DFT (PBE) predicts that BCr$_2$Pd (space group I$\bar{4}$) has a net moment of 0.0 μB/atom.
DFT (PBE) predicts that TaNbRu5Pt (space group Pmm2) (-2% biaxial strain in the (001) plane) has a longest distance from Ru to its first shell of neighbours of 2.792 Å and a strain normal to the (001) plane of 2.148 %.
rVV10 gives FeRe$_5$Sn$_2$ (space group Amm2) (15 GPa) a density of states within about 0.2 eV of the Fermi level of 0.883 states/eV per atom, a spin polarisation near the Fermi level of -5.78 % and a largest spin moment on one atom of 1.566 μB.
DFT (PBEsol) predicts that sinoite (N$_2$OSi$_2$) has a calculated smallest direct gap of 5.244 eV.
rev-vdW-DF2 predicts that rhombohedral Cl$_3$Cr (space group R$\bar{3}$) has a largest spin moment on one atom of 2.842 μB. Experiment gives it an ordered moment of 2.86 μB (for Cr, at 5.5 K, by neutron diffraction, on a single crystal).
DFT (PBEsol) predicts that Pt$_2$Th (space group Fd$\bar{3}$m) has a density of states within about 0.2 eV of the Fermi level of 0.814 states/eV per atom, a shear modulus (Hill average) of 76.62 GPa, a Young's modulus (Hill average) of 203.2 GPa, an elastic constant C11 of 275.8 GPa, an elastic constant C12 of 153.4 GPa and an elastic constant C44 of 89.05 GPa.
DFT (PBEsol) gives AsCd$_3$Sb (space group Cmme) (1.5 GPa) a lattice constant a of 8.162 Å, a lattice constant b of 9.924 Å, a lattice constant c of 6.511 Å, a density of 6.724 g/cm³, a mean distance to the nearest neighbour of 2.733 Å and a shortest distance from Cd to its first shell of neighbours of 2.690 Å.
MACE-MPA-0 (machine-learned potential) gives BaGe$_2$Zr (space group Pmn2$_1$) a volume of 25 Å³/atom.
MACE-MPA-0 (machine-learned potential) gives BeCo$_2$O$_3$ (space group Imm2) (remark: not the ground state) a lowest optical phonon at the zone centre (negative if imaginary) of 101.9 cm⁻¹.
DFT (r2SCAN) predicts that La2Zn17 (space group R-3m) has an energy of formation of -0.3 eV/atom. In the lab, it shows a formation enthalpy of -473.2 kJ/mol (powder, 298 K, solution calorimetry in liquid tin).
DFT (r2SCAN) predicts that a sheet of GeSb$_2$Se$_4$ has a calculated band gap of 0.3 eV.
DFT (PBE) gives a sheet of Hf$_2$SSe$_3$ an electron affinity of 5.0 eV.